First-principles data

CoIr₅Si₃ (space group I4̄m2) was studied in rev-vdW-DF2, where its mean density of states in a window of roughly ±0.2 eV centred on E_F equals 0.974 states/eV per atom.
Within DFT (LDA), NbRh2Cu3Al2 (space group P3m1) is found to have a mean density of states in a window of roughly ±0.2 eV centred on E_F of 0.491 states/eV per atom.
Within DFT (r2SCAN), BaAg₂GeSi (space group I4mm) is found to have a mean density of states in a window of roughly ±0.2 eV centred on E_F of 0.354 states/eV per atom.
Within DFT (PBEsol), MnAl (space group Pm3̄m) (+0.8% isotropic strain within the (001) plane) is found to have a mean density of states in a window of roughly ±0.2 eV centred on E_F of 1.024 states/eV per atom, an average Fermi velocity of 2.682 10⁵ m/s, a spin polarization near E_F of -82.50 %, a max. atomic spin moment m_s of 1.845 μB, a strain energy per atom of -0.258 meV/atom and a mean biaxial stress (tension positive) of -0.328 GPa. Experiment gives unstrained MnAl (τ, P4/mmm) an ordered moment of 1.94 μB (for Mn).
Nb (space group Im-3m) (+0.8% biaxial strain in the (110) plane) was studied in AM05, where its mean density of states in a window of roughly ±0.2 eV centred on E_F equals 1.565 states/eV per atom and its average Fermi velocity equals 5.452 10⁵ m/s.
Within DFT (r2SCAN), ZrGe (space group Pnma) (at 4 GPa) is found to have a mean density of states in a window of roughly ±0.2 eV centred on E_F of 0.218 states/eV per atom.
FeSi2 (space group C2/m) was studied in DFT (PBEsol), where its mean density of states in a window of roughly ±0.2 eV centred on E_F equals 0.423 states/eV per atom, its G_VRH equals 120.8 GPa, its modulus of elasticity (Hill average) equals 297.7 GPa, its energy relative to the Cmce phase equals 76.76 meV/atom, its Poisson's ratio (Voigt–Reuss–Hill average) equals 0.232 and its longitudinal sound speed in the polycrystalline material equals 8.169 km/s. When FeSi2 (Cmce) is measured, the Young's modulus is 205 GPa.
CaMn₂Bi₂ (space group P3̄m1) was studied in WC (remark: not the ground state), where its mean density of states in a window of roughly ±0.2 eV centred on E_F equals 0.948 states/eV per atom, its spin polarization near E_F equals -56.35 % and its max. atomic spin moment m_s equals 4.285 μB. As measured, it has an ordered moment of 3.85 μB (trigonal CaAl2Si2-type, for Mn, neutron diffraction).
Within PBEsol+SOC, Au5AgSb (space group P4/mmm) is found to have a mean density of states in a window of roughly ±0.2 eV centred on E_F of 0.430 states/eV per atom.
Within hybrid DFT (HSE06), HfTa₂Fe₃ (space group P4/mmm) is found to have a mean density of states in a window of roughly ±0.2 eV centred on E_F of 0.496 states/eV per atom, a spin polarization near E_F of -8.86 % and a max. atomic spin moment m_s of 2.713 μB.
Co₇Sn (space group Fm3̄m) was studied in WC, where its mean density of states in a window of roughly ±0.2 eV centred on E_F equals 1.392 states/eV per atom, its spin polarization near E_F equals -70.48 % and its max. atomic spin moment m_s equals 1.780 μB.
Within BEEF-vdW, Mo₂W₇ (space group P3̄m1) is found to have a mean density of states in a window of roughly ±0.2 eV centred on E_F of 0.496 states/eV per atom.